Simulation summary

DFT (PBEsol) predicts that VPt<sub>3</sub> (Pm-3m) has a magnetic moment of 0.31 μB/atom. In the lab, it shows a saturation moment per atom of 0.025 μB (4.2 K, high-field magnetization to 150 kOe).

HSE06+D3(BJ) predicts that 2H-CuAlO<sub>2</sub> (-2.4% isotropic strain within the (0001) plane) has a calculated band gap of 3.36 eV.

PW91 gives CoGa<sub>3</sub> (P4<sub>2</sub>/mnm) (+2% [100] uniaxial strain, lateral dimensions fixed) a density of states within about 0.4 eV of the Fermi level of 0.415 states/eV per atom.

PBE+D3(BJ) predicts that SnTiNb<sub>2</sub>S<sub>8</sub> (P3m1) (with the lattice vectors of SnZrNb<sub>2</sub>S<sub>8</sub>) has a density of states within about 0.4 eV of the Fermi level of 0.388 states/eV per atom.

r2SCAN meta-GGA gives GeBi<sub>2</sub>Sb<sub>2</sub>Te<sub>7</sub> (P3m1) (+1.5% isotropic strain within the (0001) plane) a hole mass (harmonic mean over directions) of 0.056 m_e.

DFT (PBEsol) predicts that Heusler MnFe<sub>2</sub>Al (with the lattice vectors of VFe<sub>2</sub>Al) has a mean distance to the nearest neighbour of 2.442 Å and a mean distance from the Mn site to its 8 nearest neighbours of 2.442 Å.

DFT (PBE) gives PdCrO<sub>2</sub> (C2/m) (-1.5% isotropic strain within the (010) plane) a longest distance from Pd to its first shell of neighbours of 2.000 Å and a strain normal to the (010) plane of 1.319 %.

r²SCAN+rVV10 predicts that BaBiO2Cl (Cmcm) has a volume of 21.5 Å³/atom.

DFT (PBE) predicts that W<sub>4</sub>Mo (Fmmm) (-1.5% isotropic strain within the (100) plane) has a lattice constant a of 3.220 Å, a lattice constant b of 4.433 Å, a lattice constant c of 22.16 Å, a density of 17.45 g/cm³, a mean distance to the nearest neighbour of 2.736 Å and a shortest distance from W to its first shell of neighbours of 2.733 Å.

r2SCAN meta-GGA predicts that HfZrO4 (Pc) has an electron effective mass of 1.95 m_e.

SevenNet-l3i5 (machine-learned potential) predicts that CoNi3Cu8 (Pm-3m) has a volume of 13.6 Å³/atom.

DFT (PBE) gives Sr<sub>2</sub>PdO<sub>3</sub> (Immm) (+1.5% isotropic strain within the (100) plane) a lowest optical phonon at the zone centre (negative if imaginary) of -118.6 cm⁻¹.

GFN1-xTB (tight binding) gives Cu<sub>4</sub>OCl<sub>2</sub> (I4/mmm) (P = 9 GPa) (remark: doubtful: it relaxed to a cell whose proportions differ from the given one's by over 8%) a volume of 14.0 Å³/atom.

PBEsol+D3(BJ) gives GeO<sub>2</sub> (C2/c) (+1% biaxial strain in (001), no Poisson relaxation) (remark: doubtful) a hole mass (harmonic mean over directions) of 5.927 m_e.

DFT (PBEsol) predicts that In<sub>3</sub>Al<sub>5</sub>Sb<sub>8</sub> (Cm) has a mean distance from the Sb site to its 4 nearest neighbours of 2.724 Å.

PET-MAD-S 1.6 (machine-learned potential) predicts that Sn<sub>3</sub>GeO<sub>8</sub> (Cmmm) (uniaxial [001] strain of -1%) has a volume of 11.3 Å³/atom.